When NiSi (Pnma) is measured, the refractive index is 2.039 (at 400 nm, polycrystalline film). At the r²SCAN level, orthorhombic nickel monosilicide in No. 59 (applied [001]–[010] shear of +1.12%) shows a reflectance at 589 nm of 51.94 %, a refractive index at 589 nm of 3.348, an extinction coefficient at 589 nm of 2.993, a refractive index at 193 nm of 1.888 and an extinction coefficient at 193 nm of 2.664.
At the r²SCAN level, Sc2CoNiZn2 in C2/m shows a reflectance at 589 nm of 57.20 %, a refractive index at 589 nm of 2.918, an extinction coefficient at 589 nm of 3.453, a refractive index at 193 nm of 1.401 and an extinction coefficient at 193 nm of 1.748.
As measured, PbGeO3 (phase not stated) has a refractive index of 2.042 (mean index). According to HSE06+BSE, PbGeO3 in Pmmn has a reflectance at 589 nm of 17.39 % and a refractive index at 589 nm of 2.431.
At the SCAN level, monoclinic In3PAsSb in No. 6 (uniaxial [100] strain of -2.4%) shows a reflectance at 589 nm of 39.50 %, a refractive index at 589 nm of 3.968, a refractive index at 193 nm of 1.028 and an extinction coefficient at 193 nm of 2.322.
When unstrained SiC (phase not stated) is measured, the refractive index is 2.65 (powder). At the HSE06+BSE level, trigonal silicon carbide in No. 156 (uniaxial [1-100] strain of +1%) shows a reflectance at 589 nm of 21.16 % and a refractive index at 589 nm of 2.704.
At the r²SCAN level, tetragonal CuAg3Co3Rh in No. 115 (remark: doubtful: it relaxed to a cell whose proportions differ from the given one's by over 8%) shows a reflectance at 589 nm of 64.00 %, a refractive index at 589 nm of 2.121, an extinction coefficient at 589 nm of 3.719, a refractive index at 193 nm of 1.300 and an extinction coefficient at 193 nm of 1.509.
At the PBEsol level, orthorhombic Pd2IrTi3Ge2Si in No. 38 shows a reflectance at 589 nm of 50.41 %, a refractive index at 589 nm of 3.555, an extinction coefficient at 589 nm of 2.815, a refractive index at 193 nm of 1.658 and an extinction coefficient at 193 nm of 2.124.
At the LDA level, purple plague (AuAl2) in Fm-3m (+4.5% shear strain between [001] and [110]) shows a reflectance at 589 nm of 25.87 %, a refractive index at 589 nm of 2.167, an extinction coefficient at 589 nm of 1.290, a refractive index at 193 nm of 0.827 and an extinction coefficient at 193 nm of 1.890.
According to r²SCAN, Ti4B3C in Pm-3m (on the lattice of Hf4B3C) has a reflectance at 589 nm of 42.38 %, a refractive index at 589 nm of 2.749, an extinction coefficient at 589 nm of 2.243, a refractive index at 193 nm of 1.274 and an extinction coefficient at 193 nm of 2.309.
At the r²SCAN level, tetragonal Zn3Pt4Ag in No. 139 shows a reflectance at 589 nm of 53.94 %, a refractive index at 589 nm of 2.562, an extinction coefficient at 589 nm of 3.092, a refractive index at 193 nm of 1.693 and an extinction coefficient at 193 nm of 1.624.
In experiments on MoSe2 (2H, P63/mmc), the refractive index is 4.93 (at 590 nm, Kramers-Kronig reflectivity). According to PBEsol, MoSe2 in P-3m1 has a reflectance at 589 nm of 44.56 %, a refractive index at 589 nm of 2.932, an extinction coefficient at 589 nm of 2.386, a refractive index at 193 nm of 1.706 and an extinction coefficient at 193 nm of 1.732.
As measured, unstrained Ge (Fd-3m) has a refractive index of 4.0034 (at 9720 nm, 300 K). According to PBEsol, 4H-germanium in No. 194 (applied [11-20]–[1-100] shear of +4.5%) (remark: doubtful: the k-mesh, or the interpolation on it, may be too coarse) has a reflectance at 589 nm of 48.70 % and a refractive index at 589 nm of 4.812.